Computed values

half-Heusler MgPtSb [F-43m]
functional: r²SCAN
net magnetic moment: 0.00 μB/atom

LiPaO<sub>3</sub> [No. 141]
functional: r2SCAN+rVV10
bulk modulus: 159 GPa
shear modulus: 70 GPa
Young's modulus: 183 GPa

ScTi10As12 [P31m]
functional: r²SCAN
density: 5.64 g/cm³
energy above competing phases: 34 meV/atom
cohesive energy: 4.74 eV/atom
states at Fermi level: 0.61 per eV per atom

Si: the Si(001) surface with 2 Br and 1 H added, and 2 Si removed, structure d202ae
functional: our DFT code (PBEsol)
energy from the start: 0.21 eV

Ir<sub>3</sub>In<sub>2</sub>GaB [No. 38]
functional: r²SCAN
formation energy: -0.32 eV/atom

TlAlSi<sub>2</sub>As<sub>4</sub> [No. 46]
functional: HSE06+D3
formation energy: -0.01 eV/atom

Na2SnS3 [C2/m]
functional: r2SCAN+rVV10
volume: 20.9 Å³/atom

MgTaB4 [P6/mmm]
functional: r²SCAN
volume: 9.4 Å³/atom

CsTaN<sub>2</sub> [No. 122]
functional: r2SCAN+rVV10
volume: 20.9 Å³/atom

Heusler ScPt<sub>2</sub>Al
functional: r²SCAN
volume: 16.0 Å³/atom

RbI4 [P21/c], no spin
functional: r2SCAN+rVV10
volume: 46.6 Å³/atom

Mo<sub>3</sub>Ge<sub>4</sub>Si<sub>2</sub> [No. 129]
functional: r²SCAN
formation energy: -0.23 eV/atom

Li<sub>2</sub>Ba<sub>2</sub>LaP<sub>2</sub> [No. 166], (0001) facet
functional: RPBE
adsorption energy of whole N2 in RPBE: -0.63 eV

YCoSi<sub>2</sub> [No. 63]
functional: r²SCAN
formation energy: -0.75 eV/atom

alpha-ThSi<sub>2</sub>
functional: PBE
calculated band gap: 0.00 eV
lab value: band gap = 0 eV (ThSi2 type (tI12), a metal, no gap)

Pt<sub>5</sub>SnP [No. 123]
functional: r²SCAN
net magnetic moment: 0.00 μB/atom

TlLaO<sub>2</sub> [No. 166]
functional: r²SCAN
net magnetic moment: 0.00 μB/atom

Sc2O2S [P-3m1], (01-11) surface
functional: r²SCAN
ionisation energy by the slab's functional: 5.66 eV
electron affinity by the slab's functional: 3.29 eV

NbOCl<sub>2</sub>F [No. 63], (100) facet
functional: r2SCAN+rVV10
semilocal ionisation energy: 8.47 eV
semilocal electron affinity: 6.58 eV

Ca<sub>3</sub>TeO<sub>6</sub> [No. 14]
functional: r²SCAN
formation energy: -2.62 eV/atom

ZnO [No. 216]
functional: r2SCAN+rVV10
volume: 11.7 Å³/atom
lab value: ZnO (P63mc): volume = 11.80 Å³/atom (diffraction)

PdPtCu [No. 12], (001) facet
functional: r²SCAN
surface energy: 1.61 J/m2

TiN deposited on a bilayer of 1.8-nm-thick HfO<sub>2</sub> atop 0.75-nm-thick SiO<sub>2</sub>, with 1 Al and 1 Y incorporated in the capping plane
functional: PBEsol
work of separation: 5.44 J/m²

Tl2AgPS4 [C222]
functional: rev-vdW-DF2
formation energy: -0.34 eV/atom

WSe2, doped with 10^18 cm⁻³ Ta, grown at 600 °C with anion share 0.1
functional: VASP (PBEsol with hybrid band edges)
remark: an upper limit
log10 of the compensating charge per cm³: 12

Na-doped CdTe (10^20.7 cm⁻³) grown at 1000 °C with an anion share of 1
functional: VASP (PBEsol)
log10 of the holes per cm³: 19.71

Ta3BSb [Cmcm], no spin
functional: r2SCAN+rVV10
calculated band gap: 0.00 eV

Ga-doped Ge (10^16.1 cm⁻³) grown at 700 °C
functional: VASP (PBEsol with hybrid band edges)
remark: an upper limit
log10 of the compensating charge per cm³: 12

antifluorite Rb<sub>2</sub>O [No. 225]
functional: r2SCAN+rVV10
net magnetic moment: 0.00 μB/atom

K<sub>2</sub>Zr<sub>3</sub>Se<sub>6</sub> [No. 12]
functional: PBE
net magnetic moment: 0.00 μB/atom

Pb<sub>4</sub>PtTi<sub>3</sub>O<sub>12</sub> [No. 161]
functional: r²SCAN
formation energy: -2.10 eV/atom

Rb8Sb2O9 [P-1]
functional: r²SCAN
net magnetic moment: 0.00 μB/atom